[r²SCAN] tetragonal RuRhCo2Al4 [I4/mmm], -1.5% biaxial strain in the (001) plane: lattice constant a = 4.060 Å, lattice constant c = 11.69 Å, density = 7.405 g/cm³, mean distance to the nearest neighbour = 2.486 Å, shortest distance from Ru to its first shell of neighbours = 2.533 Å, longest distance from Ru to its first shell of neighbours = 2.533 Å
[HSE06+D3] trigonal Hf4ZrS6Se4 [P3m1], at 2 GPa: lattice constant a = 3.638 Å, lattice constant c = 29.25 Å, density = 6.505 g/cm³, mean distance to the nearest neighbour = 2.559 Å, shortest distance from Zr to its first shell of neighbours = 2.533 Å, longest distance from Zr to its first shell of neighbours = 2.662 Å
[r²SCAN] rhombohedral InGa6N7 [R3m], -1% uniaxial strain along [1-100]: lattice constant a = 3.211 Å, lattice constant c = 55.81 Å, density = 6.265 g/cm³, mean distance to the nearest neighbour = 1.954 Å, shortest distance from Ga to its first shell of neighbours = 1.921 Å, longest distance from Ga to its first shell of neighbours = 1.971 Å
[HSE06+D3] In2Al2Ga2Te5Se [Cm]: lattice constant a = 18.00 Å, lattice constant b = 4.106 Å, lattice constant c = 10.73 Å, density = 4.931 g/cm³, mean distance to the nearest neighbour = 2.613 Å, β of the conventional cell = 104.6 °
[HSE] triclinic Ag2CuPO4 [P1], -1.6% uniaxial strain along [001]: lattice constant a = 4.931 Å, lattice constant b = 4.939 Å, lattice constant c = 5.386 Å, density = 5.910 g/cm³, mean distance to the nearest neighbour = 1.787 Å, shortest distance from Ag to its first shell of neighbours = 2.329 Å
[r²SCAN] Sc3YN2 [P63/mmc], at 2 GPa: lattice constant a = 3.226 Å, lattice constant c = 22.06 Å, density = 4.205 g/cm³, mean distance to the nearest neighbour = 2.385 Å, shortest distance from Sc to its first shell of neighbours = 2.199 Å, longest distance from Sc to its first shell of neighbours = 2.288 Å
[GGA-PBEsol] tetragonal Y6Cu2ZnAg3 [I4mm]: lattice constant a = 4.968 Å, lattice constant c = 21.23 Å, density = 6.652 g/cm³, mean distance to the nearest neighbour = 3.022 Å
[HSE06+D3] monoclinic C32H22O2 [P2_1/c]: lattice constant a = 5.665 Å, lattice constant b = 7.559 Å, lattice constant c = 25.33 Å, density = 1.349 g/cm³, mean distance to the nearest neighbour = 1.145 Å, β of the conventional cell = 95.72 ° [observed: a = 5.729 Å (single crystal, 100 K, single-crystal X-ray diffraction, on the paper's own axes)]
[r²SCAN] monoclinic WAlO4 [C2/m]: lattice constant a = 9.123 Å, lattice constant b = 5.730 Å, lattice constant c = 4.565 Å, density = 7.655 g/cm³, mean distance to the nearest neighbour = 1.897 Å, β of the conventional cell = 92.31 ° [observed: a = 9.069, b = 5.705, c = 4.541 Å (X-ray diffraction, on the paper's own axes), density = 7.69 g/cm³ (single crystal)]
[HSE06+D3] rhombohedral C4F6 [R-3m], +3% biaxial strain in the (0001) plane (remark: doubtful: two programs disagree under rVV10): lattice constant a = 7.985 Å, lattice constant c = 8.014 Å
[GGA-PBEsol] rhombohedral GdOH [R-3m], +1.5% biaxial strain in the (0001) plane: lattice constant a = 3.852 Å, lattice constant c = 18.49 Å, density = 7.306 g/cm³, mean distance to the nearest neighbour = 2.304 Å, shortest distance from O to its first shell of neighbours = 2.288 Å, longest distance from O to its first shell of neighbours = 2.313 Å
[HSE] LuScCu2O2Se2 [P4mm]: lattice constant a = 3.761 Å, lattice constant c = 8.760 Å, density = 7.196 g/cm³, mean distance to the nearest neighbour = 2.314 Å, shortest distance from Lu to its first shell of neighbours = 2.203 Å, longest distance from Lu to its first shell of neighbours = 2.203 Å
[r²SCAN] monoclinic ordered Si0.125Ge0.875 [Cm]: lattice constant a = 14.82 Å, lattice constant b = 3.972 Å, lattice constant c = 6.880 Å, density = 4.966 g/cm³, mean distance to the nearest neighbour = 2.428 Å, β of the conventional cell = 117.6 °
[HSE06+D3] orthorhombic SiSe2 (silicon diselenide) [Ibam], -1.5% uniaxial strain along [100]: lattice constant a = 5.796 Å, lattice constant b = 10.55 Å, lattice constant c = 5.851 Å, density = 3.452 g/cm³, mean distance to the nearest neighbour = 2.275 Å, shortest distance from Si to its first shell of neighbours = 2.275 Å [observed: SiSe2 (Ibam): a = 5.76, b = 6.03, c = 9.76 Å (diffraction, on the paper's own axes); unstrained SiSe2 (Ibam): density = 3.65 g/cm³]
[r²SCAN] monoclinic HfZrTiRuN4 [P2/m], +1.5% biaxial strain in the (001) plane: lattice constant a = 5.281 Å, lattice constant b = 3.258 Å, lattice constant c = 5.441 Å, density = 9.020 g/cm³, mean distance to the nearest neighbour = 2.202 Å, shortest distance from Ru to its first shell of neighbours = 2.210 Å
[r²SCAN] orthorhombic TiTaIrNi5 [Pmm2], -1% biaxial strain in the (010) plane: lattice constant a = 3.613 Å, lattice constant b = 3.747 Å, lattice constant c = 7.170 Å, density = 12.22 g/cm³, mean distance to the nearest neighbour = 2.524 Å, shortest distance from Ir to its first shell of neighbours = 2.544 Å